gamma-MnS (No. 186); r2SCAN+rVV10; volume 21 Å^3/atom [measured: MnS (F-43m): volume 21.95 Å³/atom (diffraction)]
H5HoNiSr (No. 14); r2SCAN; volume 12 Å^3/atom
CdGa4Sb4Se (No. 160); HSE06+D3; volume 28 Å^3/atom
HfO6Pt2 (No. 31); r2SCAN; volume 11 Å^3/atom
CrVO4-type FeO4V; r2SCAN+U; volume 12 Å^3/atom [measured: volume 11.86 Å³/atom (diffraction)]
Al2As2Mg (No. 166); r2SCAN; volume 21 Å^3/atom
Ru4Si3Zn (No. 115); r2SCAN; volume 13 Å^3/atom
Al8Co2KSi (No. 65); r2SCAN; volume 17 Å^3/atom
Fe2H12Li2ScSm (No. 122); r2SCAN; volume 8 Å^3/atom
CdBe5Se6 (P21); HSE06; volume 19 Å^3/atom
AlBO3 (No. 190); r2SCAN; volume 8 Å^3/atom [measured: AlBO3 (R-3c): volume 7.91 Å³/atom (diffraction)]
Al2GeSb4Zn (No. 82); r2SCAN+rVV10; volume 29 Å^3/atom
Ba3O2Rb (No. 63); r2SCAN; volume 54 Å^3/atom
O11Si4Te (No. 167); r2SCAN; volume 13 Å^3/atom
AsInSeSn (No. 160); HSE06+D3; volume 29 Å^3/atom
CaMg2Sb2 (P-3m1); HSE06; volume 28 Å^3/atom [measured: volume 28.51 Å³/atom (diffraction)]